Calculated properties

Mo5O12 (R-3c) by r2SCAN+U -> volume 19 Å³/atom
MgCuP (F-43m) by r2SCAN+rVV10 -> volume 16 Å³/atom
Sr4As2O (I4/mmm) by r2SCAN+rVV10 -> volume 27 Å³/atom
Tb3Co2Ge3 (Cmcm) by r2SCAN -> volume 19 Å³/atom
Ba3BiO5 (Pmn21) by r2SCAN+rVV10 -> volume 19 Å³/atom
Sc2Ta3Hg2C4 (R-3m) by r2SCAN -> volume 14 Å³/atom
CsPd2Sn (Pmmn) by r2SCAN -> volume 30 Å³/atom
Hf4Te5 (Pmmn) by r2SCAN+rVV10 -> volume 28 Å³/atom
K12(AsO5)(AsO4)3 (P1) by r2SCAN+rVV10 -> volume 17 Å³/atom
Ca2Y3Ni10Ir2 (Imm2) by r2SCAN -> volume 16 Å³/atom
Pd5B (P2_1/c) by r2SCAN -> volume 14 Å³/atom
RbAg6Cl12 (R-3) by r2SCAN+rVV10 -> volume 24 Å³/atom
TlPbCl3 (Pnma) by r2SCAN+rVV10 -> volume 31 Å³/atom
UReB4 (P2/m) by r2SCAN -> volume 10 Å³/atom
LiSbO3 (R3c) by r2SCAN+rVV10 -> volume 10 Å³/atom; vs measured: LiSbO3 (Pnna): volume = 10.78 Å³/atom (diffraction)
Ni2CuAl (Pmma) by r2SCAN -> volume 11 Å³/atom